Simulation summary

| Formula | Symmetry | Case | observed | Method | Remark | Result |
|---|---|---|---|---|---|---|
| Hf6RhSn2 | P-62m | Nb substituting for Hf (13-fold site), 1 in 18 | - | r²SCAN | - | cell parameter a 7.954 Å; unit-cell edge length c 3.441 Å; average distance from the dopant site to its 13 nearest neighbors 3.190 Å; relative change in mean atomic volume -0.687 % |
| trigonal HgAs2 (11-20) surface | P-3m1 | t_film = 7.4 Å | - | optB88-vdW | - | calculated energy band gap 0.72 eV |
| orthorhombic CoTeBr | Pmmn | neutral Br vacancy, supercell of 24 atoms | - | rVV10 | - | DOS near E_F (about ±0.4 eV) 0.698 states/eV per atom; spin polarization ratio near the Fermi energy -1.16 %; largest local magnetic moment (spin contribution) 0.157 μB |
| SrZn2F6 | C2/m | (010) surface, 8.0 Å film | - | HISS | doubtful: it includes the strain energy of another functional's geometry | specific surface energy 0.44 J/m² |
| tetragonal LaNiGe3 | I4mm | - | - | r²SCAN | - | DOS near E_F (about ±0.4 eV) 0.250 states/eV per atom |
| rhombohedral Ba3MgY3Se8 | R-3m | neutral Y vacancy, supercell of 30 atoms | - | PBEsol | - | DOS near E_F (about ±0.4 eV) 0.327 states/eV per atom |
| monoclinic Sn2O3 (tin sesquioxide) | C2/m | nanosheet, 1L nanosheet | - | r²SCAN+D3(BJ)-ATM | - | cleavage energy E_cl 0.29 J/m² |
| cubic magnesium peroxide | - | substitutional P on the Mg site, 1 of 8 replaced | MgO2 (Pa-3): optical gap = 4.41 eV (nanostructure, UV-Vis absorption) | DD-RSH-CAM | doubtful | calculated width of the largest electronic gap close to E_F 3.796 eV; calculated electronic gap between occupied and empty levels 3.796 eV |
| TiCoAl | Cmcm | (001) surface, 10.0 Å film | - | HSE06 | doubtful: it includes the strain energy of another functional's geometry | specific surface energy 2.25 J/m² |
| tetragonal Ru2CoCu2Al5 | P4mm | neutral antisite Co on the Cu sublattice (next to 8 Al, 5 Cu and 1 Ru), supercell of 40 atoms | - | mBEEF | doubtful | total spin moment m_s of the cell 3.62 μB; largest local magnetic moment (spin contribution) 1.379 μB |
| HgTe | P3221 | - | HgTe (F-43m): band gap = 0 eV (a semimetal, at an unstated temperature) | HSE06 | - | calculated width of the largest electronic gap close to E_F 1.270 eV; calculated electronic gap between occupied and empty levels 1.270 eV |
| trigonal Zr2O (11-20) surface | P-3m1 | t_film = 8.2 Å | - | r²SCAN | - | DOS near E_F (about ±0.2 eV) 0.558 states/eV per atom |